Simulation summary

Compound; Symmetry; System; expt.; Theory; Atomic volume [A^3/atom]
YAlO3; R-3c; started as R-3c; YAlO3 (P63/mmc): volume 12.34 Å³/atom (diffraction); DFT (PBE); 10
CoCu2Ti; P4mm; (001) biaxial strain, ε = +1%; -; DFT (PBEsol); 12
HfZr2TiSi4; Pmm2; -; -; PET-OMat-S (machine-learned potential); 17
GeS2; P42/nmc; -; GeS2 (I-42d): volume 22.88 Å³/atom (diffraction); r²SCAN+D3(BJ); 22
orthorhombic Br3CsPb; -; uniaxial [100] strain of -1%; unstrained Br3CsPb (Pnma): volume 39.83 Å³/atom (diffraction); DFT (PBEsol); 37
HfO4Zr; P-4m2; uniaxial [001] strain of -2%; -; PW91; 11
CoV2; Fm-3m; -; -; SevenNet-0 (machine-learned potential); 14
tetragonal FLaO; -; uniaxial [110] strain of -1.2%; unstrained FLaO (P4/nmm): volume 16.32 Å³/atom (diffraction); MACE-MPA-0 (machine-learned potential); 16
Hf3MoC4; Pm-3m; -; -; DFT (PBE); 12
HfO4Sn; Pmma; -; -; PET-OMAD-S (machine-learned potential); 20
SeTeW; P-6m2; (0001) biaxial strain, ε = -1.5%; -; r²SCAN+D3(BJ); 22
AsGa2P; Pmn21; (001) biaxial strain, ε = +2%; -; GFN1-xTB (tight binding); 24
CuGaO2; Cmc21; (010) biaxial strain, ε = +1.5%; unstrained CuGaO2 (R-3m): volume 11.32 Å³/atom (diffraction); rev-vdW-DF2; 12
As2BaPd2; P4/mmm; -; -; r2SCAN meta-GGA; 22
Cd2HgS2Se; P3m1; at 1.5 GPa; -; AM05; 26
PbS2V; P63/mmc; (11-20) biaxial strain, ε = -2%; -; rev-vdW-DF2; 20
cuprite Cu2O; -; (111) biaxial strain, ε = +2%; unstrained Cu2O (Pn-3m): volume 12.97 Å³/atom (diffraction); DFT (PBE); 13
Si5Sn3; R3m; -; -; PET-MAD-S 1.6 (machine-learned potential); 25
C2GeSi; P3m1; (0001) biaxial strain, ε = +1%; -; DFT (PBEsol); 11
Hf2ZrTiS8; P-42m; at 10 GPa; -; DFT (PBE); 18
BiInNi2; Pmn21; uniaxial [010] strain of +1.2%; -; DFT (PBE); 18
GeN2Sn; Ima2; (001) biaxial strain, ε = -1%; -; DFT (PBE); 14
3C-SiC; F-43m; +3.6% uniaxial strain along [110]; unstrained SiC (F-43m): volume 10.35 Å³/atom (diffraction); PBEsol+D3(BJ); 11
B2 PtTi; Pm-3m; -; volume 16.26 Å³/atom (diffraction); TPSS; 16